Computed values

At the GFN1-xTB (tight binding) level, monoclinic Ga$_{3}$AlSbAs$_{3}$ (No. 6) shows a bulk modulus K of 58 GPa. At the DFT-PBEsol level, tetragonal V$_{2}$Se$_{5}$ (No. 139) (under 4 GPa) shows a D(E) averaged from about 0.2 eV below to about 0.2 eV above E$_{F}$ of 0.693 states/eV per atom. At the rigid-ion Morse (force field) level, Ba2TiSnO6 (Fm-3m) (-2.4% biaxial strain in the (001) plane) shows a wavenumber of the lowest-lying optical phonon at the Brillouin zone centre (negative if imaginary) of 125.4 cm^-1. At the DFT-r2SCAN level, PbCdSSe (Pmm2) shows a heat of formation of -0.6 eV/atom. According to LDA+U, rhombohedral AgFeC$_{2}$O$_{6}$ (No. 148) (-3% strain applied along the [0001] axis) (remark: not the ground state) has a largest local magnetic moment (spin contribution) of 4.224 Bohr magnetons. At the AM05 level, tetragonal SrMg$_{2}$N$_{2}$ (No. 99) shows a mean atomic volume of 16 Å3/atom. According to DFT-r2SCAN, fluorite-type SnO2 (Fm-3m) (at 3 GPa) has a computed band gap E$_{g}$ of 1.0 eV. Measurements on SnO2 (P42/mnm) at ambient pressure find a band gap of 3.5 eV (approximate). At the GW (G0W0 from PBEsol) level, hexagonal NaBeAs (No. 194) shows a computed minimum direct energy gap of 2.155 eV. According to DFT-r2SCAN, cubic NaLaSn$_{2}$O$_{6}$ (No. 225) (under 12 GPa) has a mean atomic volume of 12 Å3/atom. At the WC level, trigonal AsSbNP (No. 156) shows a D(E) averaged from about 0.2 eV below to about 0.2 eV above E$_{F}$ of 0.314 states/eV per atom and an average Fermi velocity of 5.484 10⁵ m/s. According to DFT-PBE, monoclinic Ti$_{3}$CN$_{2}$ (No. 12) (Immm ordered phase) has a D(E) averaged from about 0.4 eV below to about 0.4 eV above E$_{F}$ of 0.356 states/eV per atom. At the DFT-HSE06 level, Cd4SSe2Te (P3m1) (+2% biaxial strain in the (0001) plane) shows a computed band gap E$_{g}$ of 0.8 eV. According to rev-vdW-DF2, tetragonal SrPbH$_{4}$ (No. 129) has a mean atomic volume of 15 Å3/atom. At the DFT-PBE level, rock salt barium sulfide shows a mean atomic volume of 34 Å3/atom. In the lab, it shows a volume of 32.58 Å³/atom (diffraction). At the DFT-r2SCAN level, orthorhombic Pb$_{2}$SbNbO$_{6}$ (No. 38) shows a computed band gap E$_{g}$ of 2.2 eV. At the DFT-PBE level, trigonal Mn$_{2}$NiS$_{2}$Se (No. 156) (remark: doubtful) shows a D(E) averaged from about 0.2 eV below to about 0.2 eV above E$_{F}$ of 0.511 states/eV per atom, a DOS spin polarization near E$_{F}$ of 26.08 % and a largest local magnetic moment (spin contribution) of 3.871 Bohr magnetons. According to PET-OMat-S (machine-learned potential), rhombohedral ordered GaSb$_{0.8}$As$_{0.2}$ (No. 160) has a mean atomic volume of 29 Å3/atom. At the DFT-PBEsol level, PdAuBi8 (C222) (-3% biaxial strain in the (100) plane, other dimensions held) shows a D(E) averaged from about 0.2 eV below to about 0.2 eV above E$_{F}$ of 0.567 states/eV per atom, an E$_{strain}$ of 23.68 meV atom⁻¹ and a mean in-plane normal stress in the tension-positive convention of -4.824 GPa. At the vdW-DF2 level, hexagonal NiO$_{2}$ (nickel dioxide) (No. 194) shows a computed band gap E$_{g}$ of 0.8 eV. At the DFT-PBE level, Al8P2As3Sb3 (P3m1) shows a mean atomic volume of 25 Å3/atom. According to MACE-MPA-0 (machine-learned potential), tetragonal ordered K$_{0.5}$Li$_{0.5}$Au (No. 123) (under 2 GPa) has a mean atomic volume of 21 Å3/atom. According to DFT-PBEsol, a sheet of WTe$_{2}$ (tungsten ditelluride) has an electron affinity (EA) of 3.5 eV. According to DFT (LDA), BaSr2Ge3O9 (P4/mmm) has a D(E) averaged from about 0.4 eV below to about 0.4 eV above E$_{F}$ of 0.176 states/eV per atom. At the HSE06@PBE level, rhombohedral BaMgS$_{2}$ (No. 166) (cell parameters taken from SrMgS$_{2}$) shows a computed minimum direct energy gap of 3.463 eV.